Simulation summary

monoclinic ordered CsCl$_{0.5}$Br$_{0.5}$ in C2/m, +1.6% biaxial strain parallel to (001) | DFT (PBE) | electron band mass 0.41 m_e
Zn2InGaO5 in P63/mmc | DFT (PBE) | electron band mass 0.18 m_e [expt.: electron mass = 0.2 m_e (Seebeck coefficient against carrier density)]
orthorhombic N$_{2}$O$_{3}$Zr$_{3}$ in Cmc2$_{1}$, -0.75% biaxial strain parallel to (001) | r2SCAN meta-GGA (remark: doubtful) | electron band mass 1.22 m_e
cubic CsTlCl$_{3}$ (cesium thallium trichloride) in Fm$\bar{3}$m, +2% uniaxial deformation along [111], cell otherwise fixed | DFT (PBE) | electron band mass 0.32 m_e
orthorhombic KO$_{6}$Sn$_{2}$Y in Amm2, pressure: 5 GPa | DFT (PBEsol) | electron band mass 0.25 m_e
rhombohedral Cl$_{8}$Na$_{2}$Zr$_{3}$ in R3m | DFT (PBEsol) | electron band mass 2.75 m_e
monoclinic ordered SnS$_{0.25}$Se$_{0.75}$ in Pm | DFT-LDA | electron band mass 0.21 m_e
PbSrZr2O6 in Pmm2 | DFT (PBE) (remark: doubtful) | electron band mass 1.24 m_e
orthorhombic Br$_{3}$Cl$_{3}$Cs$_{2}$Sn$_{2}$ in Pmmm | PBE+D3 | electron band mass 0.11 m_e
monoclinic Cd$_{2}$Te$_{3}$Zn in Cm | DFT (PBE) | electron band mass 0.06 m_e
hexagonal Li$_{3}$N (lithium nitride) in P6/mmm, +1% biaxial strain parallel to (0001) | AM05 | electron band mass 0.28 m_e
orthorhombic AlInMgO$_{4}$ in Imma, -1% [001] uniaxial strain | DFT (PBEsol) | electron band mass 0.30 m_e
tetragonal ordered Zr$_{0.5}$Ti$_{0.5}$O$_{2}$ in P4/nbm | GLLB-SC | electron band mass 4.04 m_e
tetragonal Ge$_{2}$HfO$_{6}$Sn in P4/m | DFT (PBEsol) | electron band mass 0.35 m_e
orthorhombic CaO$_{6}$SnTi$_{2}$ in Pmm2 | DFT (PBE) (remark: doubtful) | electron band mass 1.15 m_e
rock-salt strontium selenide | PW91 | electron band mass 0.40 m_e